crystal  symmetry  system  functional  remark  elastic Debye temperature [K]  measured
MgZnS2  P3m1  2 + 2 superlattice  DFT (r2SCAN)  -  354.4  -
BSiGeAs  P-4  2/2 superlattice  PET-MAD-S 1.6 (machine-learned potential)  -  496.1  -
TaNbCo  P4/nbm  2/2 superlattice  DFT (PBEsol)  -  341.6  -
PdPtTe<sub>2</sub>  P-3m1  1/1 superlattice  SevenNet-l3i5 (machine-learned potential)  -  126.8  -
TiTaCo  Fmmm  -  EAM (force field)  -  251.9  -
Cs<sub>2</sub>Zn<sub>2</sub>AsP  P-6m2  1/1 superlattice  PET-OMAD-S (machine-learned potential)  -  237.7  -
CuAuAgIn  Pmm2  1/1 superlattice  PET-OMAD-S (machine-learned potential)  -  221.3  -
Sr<sub>2</sub>Fe<sub>2</sub>Bi<sub>2</sub>N  C2/m  -  PET-OMat-S (machine-learned potential)  not the ground state  188.5  -
Hf<sub>3</sub>Al  Pmmn  -  MACE-MPA-0 (machine-learned potential)  -  248.3  -
BaSrAu2As2  P-3m1  1 + 1 superlattice  AM05  -  232.6  -
Ca<sub>2</sub>Pb<sub>2</sub>AsP  P4mm  -  DFT (LDA)  -  228.2  -
ScAlTe<sub>2</sub>  P-6m2  2/2 superlattice  PET-OMat-S (machine-learned potential)  -  252.6  -
CsRbMgCdSb<sub>2</sub>  Pmm2  1/1 superlattice  PET-OMAD-S (machine-learned potential)  -  153.9  -
C54 TiSi<sub>2</sub>  -  -  DFT (r2SCAN)  -  742.5  Debye temperature = 727 K (single crystal, from elastic constants, Hill average of Nakamura's measured single-crystal elastic constants)
Cu<sub>4</sub>TiGeSe<sub>3</sub>S<sub>3</sub>  Cm  1/1 superlattice  PET-MAD-S 1.6 (machine-learned potential)  -  268.2  -
Ti<sub>4</sub>GeBCP  P3m1  1/1 superlattice  PET-OMat-S (machine-learned potential)  -  616.6  -
W6SnPb  Pm-3  1 + 1 superlattice  PET-OMAD-S (machine-learned potential)  -  309.9  -
Ba<sub>2</sub>La<sub>2</sub>Cu<sub>2</sub>Se<sub>3</sub>S<sub>3</sub>  Pm  1/1 superlattice  PET-MAD-S 1.6 (machine-learned potential)  -  239.7  -
CaCe<sub>3</sub>Se<sub>2</sub>S<sub>2</sub>  Cmmm  1/1 superlattice  PET-OMat-S (machine-learned potential)  -  288.1  -
V<sub>2</sub>IrRh  Cmmm  1/1 superlattice  hybrid DFT (HSE06)  -  466.6  -
LaCoInGaBi  Pmmm  1/1 superlattice  vdW-DF  -  191.7  -
Ca2PN3  Cmc21  -  SevenNet-0 (machine-learned potential)  -  565.0  -
In<sub>2</sub>SeS  P4/nmm  2/2 superlattice  DFT (PBEsol)  -  210.1  -
Ti6InSn  Pmm2  1 + 1 superlattice  MACE-MPA-0 (machine-learned potential)  -  301.8  -
Hf<sub>2</sub>CoSb  P2<sub>1</sub>/m  -  PET-OMat-S (machine-learned potential)  -  276.4  -
Ti2CoRhCu2  Amm2  1 + 1 superlattice  SevenNet-0 (machine-learned potential)  doubtful: it relaxed to a cell whose proportions differ from the given one's by over 8%  308.5  -
VMoNi4  Pmmn  2 + 2 superlattice  DFT (r2SCAN)  -  490.8  -
SrCaO<sub>2</sub>  R-3m  2/2 superlattice  DFT (r2SCAN)  -  528.5  -
Cr<sub>4</sub>BC  P4/mbm  2/2 superlattice  DFT (PBEsol)  -  792.8  -
FeNiZn4CdAg  Pmmm  1 + 1 superlattice  PET-OMat-S (machine-learned potential)  -  276.8  -
Pb<sub>2</sub>CdSe<sub>3</sub>  Immm  -  DFT (PBEsol)  -  198.4  -
WRh2Ni  Amm2  -  PET-OMat-S (machine-learned potential)  -  417.8  -